Within r2SCAN meta-GGA, orthorhombic Zn2Cd4SeTe5 (Pmm2) (+1.6% equibiaxial strain in (010)) is found to have a lattice parameter a of 4.543 Å, a b of 4.416 Å, a c-axis length of 19.41 Å, a theoretical density of 5.533 g/cc, an average nearest-neighbor distance ⟨dNN⟩ of 2.725 Å and a shortest Cd nearest-neighbour distance of 2.694 Å.
zinc-blende BeS (F-43m) (-3% axial strain along [001] at fixed cross-section) was studied in r2SCAN meta-GGA (remark: without LO-TO splitting), where its highest phonon wavenumber at q = 0 (without LO–TO splitting) equals 590 cm⁻¹.
A sheet of SnBiSbTe4 (+1% uniaxial strain in its plane, at right angles to a shortest lattice vector) was studied in GGA-PBE, where its average nearest-neighbor distance ⟨dNN⟩ equals 3.107 Å, its thickness t measured between outermost atomic centres equals 11.18 Å, its shortest Sb nearest-neighbour distance equals 3.029 Å, its maximum first-shell bond length around antimony equals 3.226 Å and its in-plane transverse strain equals -0.226 %.
D022-TiGa3 (I4/mmm) was studied in GGA-PBE, where its bulk resistivity × MFP, basal plane equals 14.17 10⁻¹⁶ Ω m² and its ρλ along the c-axis equals 15.65 10⁻¹⁶ Ω m².
Within SCAN, Au6SbAsO8 (P23) is found to have an average volume per atom of 14.5 Å³ per atom.
hexagonal PtTe (P63/mmc) was studied in HSE06 hybrid DFT, where its calculated band gap equals 0.00 eV. Experimentally, PtTe (orthorhombic) has a band gap of 0 eV (a metal, no gap).
rhombohedral BiSbSe2Te (R3m) was studied in DFT-LDA (remark: doubtful: the gap is so narrow that the bands may be inverted), where its directional harmonic mean hole mass ⟨1/mh*⟩⁻¹ equals 0.068 m_e.
rock-salt YS (Fm-3m) was studied in r²SCAN+rVV10, where its average volume per atom equals 20.9 Å³ per atom. In the lab, it shows a volume of 20.65 Å³/atom (diffraction).
Within GGA-PBEsol, TiTaCo2Si2 (Pmn21) (+1% uniaxial strain along [001]) is found to have a lattice parameter a of 3.625 Å, a b of 6.100 Å, a c-axis length of 6.966 Å, a theoretical density of 8.686 g/cc, an average nearest-neighbor distance ⟨dNN⟩ of 2.372 Å and a shortest Ti nearest-neighbour distance of 2.581 Å.
hexagonal InTe (P-6m2) was studied in PBE+D3(BJ), where its VRH shear modulus G equals 13.36 GPa, its Hill Young's modulus EH equals 33.67 GPa, its C11 equals 49.56 GPa, its C12 equals 17.19 GPa and its C13 equals 12.60 GPa.
Within GGA-PBE, 4H-SiC (P63mc) (+0.75% biaxial strain in the (0001) plane) is found to have an elastic strain energy of 2.063 meV per atom and a ⟨σ∥⟩ (tension positive) of 4.221 GPa.
Within r2SCAN meta-GGA, monoclinic Sn5Ge4Si (Cm) (+3% axial strain along [010] at fixed cross-section) is found to have an average nearest-neighbor distance ⟨dNN⟩ of 2.566 Å, a shortest Sn nearest-neighbour distance of 2.634 Å and a maximum first-shell bond length around tin of 2.849 Å.
Within GGA-PBEsol, SnO2 (P3221) is found to have a CBM effective mass of 0.36 m_e. In experiments on SnO2 (P42/mnm), the electron mass is 0.3 m_e (density-of-states).
hexagonal GaP (P63/mmc) was studied in GFN1-xTB (tight binding) (remark: doubtful: it relaxed to a cell whose proportions differ from the given one's by over 8%), where its average volume per atom equals 30.7 Å³ per atom. As measured, GaP (F-43m) has a volume of 20.24 Å³/atom (diffraction).
Within r²SCANh, rhombohedral InLuO3 (R32) (fixed GaLuO3 cell) is found to have a calculated direct gap Eg,dir of 4.424 eV.
Within GGA-PBE, a sheet of VSe2 is found to have a calculated band gap of 0.23 eV.